Computed values

Compound; Symmetry; Case; Method; Remark; Result; lab value
ZrGeO4; Cmmm; -; rigid-ion Morse (force field); without LO-TO splitting; ω_max(Γ) 956 cm-1; ZrGeO4 (I41/a): highest zone-centre phonon = 802 cm⁻¹ (powder, Raman spectroscopy)
Ag₂ScF₅; No. 71; 6 GPa; HSE06; -; calculated energy gap 3.39 eV; -
orthorhombic MoB; -; +2.4% isotropic strain within the (100) plane; PBEsol+DMFT; -; "largest long-lived d-shell local moment in the paramagnetic state 0.060 Bohr magnetons; maximum instantaneous local moment of a d shell 1.722 Bohr magnetons; quasiparticle mass enhancement 1.091"; -
LiCuInAlS₄; No. 82; -; vdW-DF2; -; mean atomic volume 22.0 A^3/atom; -
ordered Ga₀.₂₅Al₀.₇₅N; No. 12; -; PBEsol; -; "lowest Γ-point phonon frequency excluding acoustic modes (imaginary reported as negative) 192.7 cm-1; average κ_L at 300 K 24.25 W m-1 K-1; isotopically pure lattice thermal conductivity κ_pure at 300 K, averaged over x, y and z 24.40 W m-1 K-1"; -
CaSn₄Se₃S₂; No. 8; -; PET-OMat-S (machine-learned potential); -; E_f -0.74 eV/atom; -
PdPt₃Te₄; No. 12; -; optB88-vdW; -; density of electronic states g(E) within roughly 0.2 eV on either side of the Fermi level 0.547 states/eV per atom; -
Sc₄Zn₃Si; No. 166; -; PET-MAD-S 1.6 (machine-learned potential); -; "elastic stiffness coefficient c44 36.94 GPa; Poisson's ratio (Voigt–Reuss–Hill average) 0.272; longitudinal acoustic velocity (polycrystalline average) 5.434 km/s; aggregate shear-wave velocity V_S 3.043 km/s; elastic Debye temperature θ_D 383.1 K"; -
PbTi₄O₉; No. 5; -; HSE06; -; calculated direct gap E_g,dir 4.319 eV; -
Ba5PbSr2Ta4O18; P-6; -; r2SCAN; -; mean atomic volume 16.4 A^3/atom; -
Ti₄ZnInP₂; No. 187; -; PBEsol; -; "elastic stiffness coefficient c33 171.3 GPa; elastic stiffness coefficient c44 78.37 GPa; Poisson's ratio (Voigt–Reuss–Hill average) 0.283; longitudinal acoustic velocity (polycrystalline average) 5.833 km/s; aggregate shear-wave velocity V_S 3.211 km/s; elastic Debye temperature θ_D 415.3 K"; -
Al₂SnSi₃O₁₁; No. 1; -; HSE06+D3(BJ); doubtful: the cell and its end members may not have kept one structure; Al₂Si₄O₁₁–Al₂Sn₄O₁₁ mixing energy (P-1 endmembers as reference) 71.78 meV atom⁻¹; -
ScFeO3; R-3c; -; CHGNet 0.3.0 (machine-learned potential); -; lowest Γ-point phonon frequency excluding acoustic modes (imaginary reported as negative) -257.0 cm-1; -
PbMgSeTe; R3m; -; r2SCAN; -; E_f -0.86 eV/atom; -
Pb2CdSeS2; C2/c; -; r2SCAN; -; "directional harmonic mean hole mass ⟨1/m_h*⟩⁻¹ 0.257 m_e; ω_max(Γ) of the simulation cell 233.4 cm-1"; -
Mg₂CdSc₆Zn₃; No. 65; -; rVV10; doubtful: it includes the strain energy of another functional's geometry; E_f -0.25 eV/atom; -